Calculated properties

When a neutral O vacancy (site 4 of 4) in SnHf3O8 [P3m1] (36-atom cell) is calculated with LDA, the theoretical widest band gap in the vicinity of the Fermi level is 3.259 eV and the theoretical E<sub>LUMO</sub> − E<sub>HOMO</sub> is 3.259 eV.

We ran RPBE on the (11-20) face of CoNiCu [No. 156] (6.2-Å-thick slab) and found that its magnetic moment per atom is 0.80 μB per atom.

When a neutral S vacancy in SnSSe [I41md] (24-atom cell) is calculated with PBEsol, the average displacement of first-nearest-neighbor atoms away from the defect site is 0.103 Å and the maximum host-atom displacement is 0.490 Å.

We ran PBEsol on a Ga<sub>Ge</sub> center in germanium(IV) nitride [No. 220] (on 1 of 12 sublattice sites) and found that its theoretical widest band gap in the vicinity of the Fermi level is 1.771 eV and its theoretical E<sub>LUMO</sub> − E<sub>HOMO</sub> is 0.000 eV.

When the (001) surface of PtCu4 [Immm] (13.0 Å film) is calculated with PBE (remark: doubtful: it includes the strain energy of another functional's geometry), the surface energy σ is 2.05 J/m².

We ran HSE06@PBE on the (010) face of barium diselenide [No. 15] (9.6-Å-thick slab) and found that its electron affinity (EA) is 3.08 eV.

When Sb substituting for Sn (site 1 of 2) in Sn [P63/mmc] (12.5% Sb) is calculated with SCAN, the electronic density of states near the Fermi level (within about 0.4 eV) is 0.333 states/eV per atom.

We ran PBEsol on a neutral Cu<sub>i</sub> center in CaCu5-type LaCu<sub>5</sub> [No. 191] (36-atom host supercell, La-rich regime) and found that its defect formation energy is 1.53 eV.

We ran r2SCAN+D3(BJ) on Ga<sub>6</sub>TeSe<sub>5</sub> [No. 8] and found that its mean interlayer d-spacing is 8.133 Å.

We ran PBEsol on a neutral In-on-Al antisite in InGaAlP3 [P3m1] (24-atom cell) and found that its average displacement of first-nearest-neighbor atoms away from the defect site is 0.123 Å and its maximum host-atom displacement is 0.158 Å.

We ran LDA on a Ga<sub>Cd</sub> center in Cd<sub>2</sub>ZnCl<sub>6</sub> [No. 164] (12.5% Ga doping) (remark: doubtful: the moment doesn't fit the electron count, so bands are partly filled on this k-mesh) and found that its total spin moment m<sub>s</sub> of the cell is 0.606 μ_B and its maximum local spin moment is 0.197 μ_B.

We ran PBEsol on a Rh<sub>Ni</sub> center (next to 4 Ni and 8 Ru) in Ru<sub>3</sub>CoNi<sub>4</sub> [No. 10] (on 1 of 16 sublattice sites) and found that its lattice constant a is 4.449 Å, its b-axis length is 2.535 Å, its c lattice constant is 8.429 Å, its doped-site bond distance d<sub>avg</sub>, averaged over the 12 nearest neighbours is 2.583 Å and its ΔV/V (per-atom volumes) is 1.034 %.

When an atomically thin sheet of WMoO<sub>4</sub>Br<sub>4</sub> [No. 6] (thickness 1 layer) is calculated with HSE06@PBE, the ionization energy is 7.60 eV.

We ran PBEsol on the (110) face of rutile (titania) (6.5-Å-thick slab) and found that its ionization energy is 7.53 eV. In the lab, the (110) surface of TiO2 (P42/mnm) shows an ionisation energy of 8.2 eV ((110) face).

When WC-type vanadium mononitride is calculated with SCAN, the electronic density of states near the Fermi level (within about 0.4 eV) is 0.169 states/eV per atom.

We ran PBEsol on a neutral Va<sub>C</sub> center in a sheet of germanium carbide (32-atom host supercell, C-rich regime) (remark: doubtful) and found that its defect formation energy is 1.42 eV.